DFT results

compound & space group & case & theory & remark & result & observed \\
\hline
AgMgAlTe₃ & No. 8 & - & DFT-r2SCAN & - & CBM effective mass 0.19 m0 & - \\
MgZn₂O₃ & No. 139 & +1.6% biaxial strain parallel to (001) & DFT-r2SCAN & - & theoretical E_gap 2.2 eV & MgZn2O3 (alloy, P63mc): band gap = 3.99 eV (film, optical transmission) \\
MgCd₂HgS₄ & No. 38 & - & DFT-PBEsol & - & lowest optical phonon frequency at Γ (imaginary shown as negative) 29.17 cm-1 & - \\
Ta2CoRu5 & I4/mmm & at 3 GPa & DFT-r2SCAN & without LO-TO splitting & highest phonon wavenumber at q = 0 (without LO–TO splitting) 259 cm-1 & - \\
AlAu₂Cu₉ & No. 164 & - & DFT-HSE06 & - & V/N 13 Å³/atom & - \\
Rh₄ZnGe₂ & No. 123 & - & optB88-vdW & doubtful: it includes the strain energy of another functional's geometry & formation enthalpy -0.3 eV/atom & - \\
Ba₂Au & No. 38 & - & DFT-PBEsol & - & formation enthalpy -0.4 eV/atom & - \\
reidite (ZrSiO₄) & - & +0.8% biaxial strain parallel to (001) & rigid-ion Morse (force field) & - & lowest optical phonon frequency at Γ (imaginary shown as negative) 231.5 cm-1 & - \\
Sc4HfAg & P4/mmm & - & vdW-DF2 & - & formation enthalpy -0.1 eV/atom & - \\
InAl₃N₃P & No. 6 & -0.75% biaxial strain parallel to (001) & DFT-HSE06 & - & theoretical minimum direct band gap 0.717 eV & - \\
HfTeH₂ & No. 160 & - & optB88-vdW & - & lowest optical phonon frequency at Γ (imaginary shown as negative) 132.0 cm-1 & - \\
Li₂SnN₂ & No. 164 & - & DFT-PBEsol & - & V/N 10 Å³/atom & - \\
InAg2Sb & R-3m & - & DFT-PBEsol & - & density of electronic states g(E) within roughly 0.2 eV on either side of the Fermi level 0.355 states/eV per atom; ⟨v_F⟩ 8.290 10⁵ m/s; c11 103.5 GPa; c12 70.97 GPa; c13 66.29 GPa; c33 66.57 GPa & - \\
GeBi2STe3 & R3m & - & r²SCAN+rVV10 & - & harmonic mean of the directional hole effective masses 0.169 m0 & - \\
Y₃HfZn₄ & No. 123 & - & DFT-PBEsol & - & c33 108.8 GPa; c44 53.69 GPa; polycrystalline Poisson's ratio ν (Hill average) 0.299; v_L (polycrystal) 4.194 km/s; polycrystalline shear wave velocity 2.245 km/s; Debye temperature from elastic constants 272.5 K & - \\
Lu3Pd6AgAu2 & C2/m & - & DFT-HSE06 & - & theoretical E_gap 0.0 eV & - \\
Hf₃WSe₅Te₃ & No. 156 & - & r²SCAN+rVV10 & - & theoretical E_gap 0.0 eV & - \\
Al3InPAsSb2 & Cm & - & DFT-PBEsol & - & Voigt–Reuss–Hill shear modulus 30.21 GPa; E_VRH 77.34 GPa; max. Γ phonon freq. (computed cell) 353.2 cm-1; ΔH_mix relative to In₄PAsSb₂ (Cm) and Al₄PAsSb₂ (Cm) 25.25 meV atom⁻¹; polycrystalline Poisson's ratio ν (Hill average) 0.280; H_V (empirical estimate) 4.561 GPa & - \\
Sr2Au2NiO2Se2 & I4/mmm & on the lattice of Sr2Ag2NiO2Se2 & AM05 & - & density of electronic states g(E) within roughly 0.2 eV on either side of the Fermi level 0.594 states/eV per atom; spin polarisation in the vicinity of the Fermi level -44.61 %; highest spin magnetic moment among all atomic sites 0.311 μ_B & - \\
KCl & P63/mmc & - & DFT-HSE06 & - & V/N 39 Å³/atom & KCl (Fm-3m): volume = 31.08 Å³/atom (298 K, diffraction) \\
NbN & No. 109 & -1.2% biaxial strain parallel to (001) & TASK & - & theoretical minimum direct band gap 1.068 eV & - \\
H₄PbNCl₃ & No. 146 & [1-100]–[0001] shear strain: +1.12% & DFT-r2SCAN & - & average distance from each atom to its closest neighbor 1.639 Å; minimum first-shell distance around Cl 2.257 Å; longest Cl–neighbour distance in the first coordination sphere 2.262 Å & - \\
Ti₂CO & No. 160 & - & DFT (LDA) & - & formation enthalpy -2.0 eV/atom & - \\
LiZrPtGa & No. 216 & - & DFT-r2SCAN & doubtful & harmonic mean of the directional hole effective masses 0.717 m0 & - \\